DFT results

Q: What does LDA give for HfO2 in Pbcn?
A: The theoretical electronic band gap is 4.55 eV.
In experiments on HfO2 (monoclinic, P21/c), the band gap is 5.7 eV.

Q: What does AM05 give for Cr4Cd2CAs in P-3m1, No. 164 (remark: not the ground state; doubtful)?
A: The theoretical electronic band gap is 0.00 eV.

Task: estimate the HSE06+D3(BJ) result for LuZnPTe in R-3m.
Answer: theoretical electronic band gap 0.49 eV

Q: What does PBEsol+DMFT give for CdFe2O4 (cadmium iron oxide) in Imma, No. 74?
A: The theoretical electronic band gap is 3.56 eV.
Experiment gives CdFe2O4 (Fd-3m) a band gap of 2.3 eV (n-type).

Q: What does vdW-DF3-opt2 give for Rh4LiGaGe2 (rhodium lithium gallium germanide) in P4/mmm, No. 123 (with the lattice vectors of Co4LiGaGe2)?
A: The theoretical electronic band gap is 0.00 eV.

Task: estimate the LDA result for Ge6SiO8 in F-43m, No. 216.
Answer: theoretical electronic band gap 2.41 eV

Q: What does r2SCAN give for intermetallic La2Pd4GaAl3 in P-4m2, No. 115 (uniaxially strained by -1.2% along [001])?
A: The theoretical electronic band gap is 0.00 eV.

Q: What does HSE06 give for Pb3CdSe4 (lead cadmium selenide) in P4/mmm, No. 123 (+1% biaxial strain parallel to (100))?
A: The theoretical electronic band gap is 0.46 eV.

Q: What does HISS give for CdSnO2 (cadmium tin oxide) in Pmm2, No. 25 (at 4 gigapascals)?
A: The theoretical electronic band gap is 1.19 eV.

Q: What does r2SCAN give for intermetallic Rh6Pt in C2/m, No. 12 (uniaxially strained by -0.8% along [010])?
A: The theoretical electronic band gap is 0.00 eV.

Task: estimate the HISS result for Si2H2Cl4 in P2_1/c, No. 14 (at 3 gigapascals).
Answer: theoretical electronic band gap 6.26 eV

Task: estimate the AM05 result for intermetallic Ta5WMo4 in P4/mmm, No. 123.
Answer: theoretical electronic band gap 0.00 eV

Task: estimate the HSE06 result for Au3Pd7 in C2/m.
Answer: theoretical electronic band gap 0.00 eV

Q: What does r2SCAN give for TiRhCo2 in P4/mmm?
A: The theoretical electronic band gap is 0.00 eV.

Q: What does DD-r²SCANH give for orthorhombic BaSiO3?
A: The theoretical electronic band gap is 8.14 eV.

Task: estimate the r²SCAN-L result for intermetallic La3IrNi2Pb3 in P-62m, No. 189 (-0.75% biaxial strain parallel to (0001)).
Answer: theoretical electronic band gap 0.00 eV

Q: What does HSEsol give for CoPSe in P21/c (at 12 GPa)?
A: The theoretical electronic band gap is 0.87 eV.

Q: What does PBEsol+DMFT give for Mo3Ge (molybdenum germanide) in P6_3/mmc, No. 194?
A: The theoretical electronic band gap is 0.00 eV.
Experiment gives Mo3Ge (A15, Pm-3n) a band gap of 0 eV (a metal, no gap).

Task: estimate the HSE06 result for LuBi in Pm-3m.
Answer: theoretical electronic band gap 0.00 eV
When LuBi (Fm-3m) is measured, the band gap is 0 eV (metallic, no gap).

Task: estimate the HSE06 result for Sn2Te3 (tin telluride) in R-3m, No. 166 (+1.5% biaxial strain parallel to (0001)).
Answer: theoretical electronic band gap 0.00 eV

Task: estimate the DD-RSH-CAM result for UO2F2 in R-3m.
Answer: theoretical electronic band gap 8.72 eV

Q: What does HSE06 give for Cu2VGaO4 in P-6m2 (remark: doubtful: the run may have ended in a false, metastable or unconverged electronic or spin state)?
A: The theoretical electronic band gap is 0.00 eV.

Q: What does HSE06 give for Sn2TiO4 (tin titanium oxide) in P4_2/mbc, No. 135?
A: The theoretical electronic band gap is 2.06 eV.
As measured, Sn2TiO4 (P42/mbc) has an optical gap of 1.5 eV (roughly, the onset of the photovoltage, at an unstated temperature, by surface photovoltage spectroscopy, on a powder).

Q: What does HSE06 give for lithium niobate-type MgTiO3 (+1% biaxial strain parallel to (0001))?
A: The theoretical electronic band gap is 5.16 eV.
In the lab, unstrained MgTiO3 (geikielite, R-3) shows a band gap of 3.7 eV.

Q: What does r2SCAN give for HfTi2Cu4Si4 in Imm2?
A: The theoretical electronic band gap is 0.00 eV.

Q: What does evGW0@r²SCAN give for chalcopyrite ZnSiP2 in I-42d (-2.4% biaxial strain in the (110) plane, other dimensions held)?
A: The theoretical electronic band gap is 1.80 eV.
As measured, unstrained ZnSiP2 (I-42d) has a band gap of 2.13 eV (77 K, pseudodirect or indirect, weak, E perpendicular to c, possibly defect-related, absorption).

Q: What does r2SCAN give for Cs4RhO4 (cesium rhodium oxide) in C2/m, No. 12?
A: The theoretical electronic band gap is 1.02 eV.

Q: What does B3LYP give for C2H6Zn in P21/c?
A: The theoretical electronic band gap is 5.80 eV.

Task: estimate the HISS result for intermetallic CuAuSn6 in R-3, No. 148.
Answer: theoretical electronic band gap 0.00 eV

Q: What does HSE06 give for CdPb4SeTe4 in Imm2, No. 44?
A: The theoretical electronic band gap is 1.31 eV.

Task: estimate the BEEF-vdW result for TiPo in P6_3/mmc, No. 194.
Answer: theoretical electronic band gap 0.00 eV

Q: What does HSEsol give for Au2CdGeS3Se in Cm, No. 8?
A: The theoretical electronic band gap is 0.99 eV.